{"compound": "rock-salt LaTe", "method": "TM", "D(E) averaged from about 0.4 eV below to about 0.4 eV above EF [states/eV per atom]": 0.620}
{"compound": "Cu₃AgTiTe₄", "space_group": "I222", "method": "HSE06", "average volume per atom [Å³/atom]": 25.4}
{"compound": "PtCu₄", "space_group": "I4/mmm", "system": "(101) surface, 10.8 Å film", "method": "HSE12s", "WF [eV]": 4.55}
{"compound": "HfPtTe₄", "space_group": "P3̄m1", "system": "neutral v_Te center (next to 3 Hf), 24-atom cell, from the pure elements", "method": "r2SCAN+rVV10", "defect formation enthalpy ΔHf [eV]": 3.53}
{"compound": "ordered Ge₀.₃₇₅Si₀.₆₂₅", "space_group": "P4̄m2", "method": "HSE06", "computed largest spacing between adjacent energy levels near the Fermi level [eV]": 1.045, "computed highest occupied to lowest unoccupied eigenvalue gap [eV]": 1.045}
{"compound": "BaMg2Ag4", "space_group": "I4/mmm", "method": "SG4", "D(E) averaged from about 0.4 eV below to about 0.4 eV above EF [states/eV per atom]": 0.393}
{"compound": "MgPt₂Ga", "space_group": "I4/mmm", "system": "Zn_Mg center, 1 in 8", "method": "HSEsol", "D(E) averaged from about 0.4 eV below to about 0.4 eV above EF [states/eV per atom]": 0.188}
{"compound": "Sb₂STe₂", "space_group": "R3̄m", "system": "Cd_Sb center, 1 in 14", "method": "r2SCAN+D3(BJ)", "energy of substitution [eV]": -0.29}
{"compound": "Ti₅ZnGa₂", "space_group": "I4/mmm", "method": "PBEsol", "computed band-gap energy [eV]": 0.00}
{"compound": "Ca₅Pd₄Ag", "space_group": "P4/mmm", "system": "(110) surface, 9.9 Å film", "method": "HSE06", "WF [eV]": 2.94}
{"compound": "SrGe₂P₂", "space_group": "R3̄m", "system": "2D form, 2 layers", "method": "HSE06", "computed band-gap energy [eV]": 0.32}
{"compound": "NbVB", "space_group": "I4/mmm", "system": "neutral Nᵢ center, 30-atom cell", "method": "vdW-DF3-opt1", "D(E) averaged from about 0.4 eV below to about 0.4 eV above EF [states/eV per atom]": 0.414}
{"compound": "Pb5Ge3O11", "space_group": "P3", "method": "r2SCAN", "a [angstrom]": 10.28, "c [angstrom]": 10.73, "experiment": "a = 10.229, c = 10.663 Å (298 K, diffraction)"}
{"compound": "Ca₂IrCuN", "space_group": "P4/mmm", "system": "neutral v_Cu center, 30-atom cell, from the pure elements", "method": "HSE06", "remark": "doubtful: it includes the strain energy of another functional's geometry", "defect formation enthalpy ΔHf [eV]": 0.04}
{"compound": "Y₂PtAl₆Ge₄", "space_group": "R3̄m", "system": "Zn_Ge center (7-fold site), 1 in 16", "method": "BEEF-vdW", "remark": "doubtful: it includes the strain energy of another functional's geometry", "energy of substitution [eV]": 0.81}
{"compound": "AsSeCl", "space_group": "P6₃mc", "method": "r2SCAN+D4", "directional harmonic mean hole mass ⟨1/mh*⟩⁻¹ [m_0]": 0.853}
{"compound": "In2MnTeO8", "space_group": "Cmmm", "method": "r2SCAN+rVV10", "electron effective mass [m_0]": 1.08}
{"compound": "La2AgGa10", "space_group": "C2/m", "system": "In substituting for Ga (site 1 of 4), 1 in 40", "method": "HSE06", "energy of substitution [eV]": 0.31}
{"compound": "BiAs2S4", "space_group": "P1", "system": "Te substituting for As (site 4 of 4), 1 in 8", "method": "r2SCAN", "a [angstrom]": 7.265, "lattice parameter b [angstrom]": 7.537, "c [angstrom]": 8.023, "average nearest-neighbor distance at the 3-coordinate dopant site [angstrom]": 2.696, "relative change in mean atomic volume [%]": 2.519}
{"compound": "Ca₂Ir₃O₈", "space_group": "R3̄m", "system": "Na_Ca center, 1 in 4", "method": "MACE-MPA-0 (machine-learned potential)", "energy of substitution [eV]": 3.00}
{"compound": "NbCo₆Al₅", "space_group": "Cmmm", "method": "SevenNet-l3i5 (machine-learned potential)", "GH [GPa]": 69.22, "Young's modulus E in the Hill approximation [GPa]": 183.5, "ν (Hill average)": 0.325, "longitudinal sound speed in the polycrystalline material [km/s]": 6.375, "polycrystalline transverse sound velocity [km/s]": 3.244, "Debye temperature ΘD from the average sound velocity [K]": 469.7}
{"compound": "Ni2AgIn", "space_group": "P-6m2", "system": "Cu substituting for Ag (site 2 of 3), 1 in 9", "method": "r2SCAN", "D(E) averaged from about 0.4 eV below to about 0.4 eV above EF [states/eV per atom]": 0.905}
{"compound": "Li₃Al₂GaS₆", "space_group": "Cm", "method": "LDA", "remark": "doubtful", "directional harmonic mean hole mass ⟨1/mh*⟩⁻¹ [m_0]": 0.595}
{"compound": "NiFe₂Se₄", "system": "film with its surfaces parallel to the (001) planes, about 10 Å thick, with S for the outermost Se", "method": "PBEsol", "total magnetic moment per atom [μB/atom]": 0.46}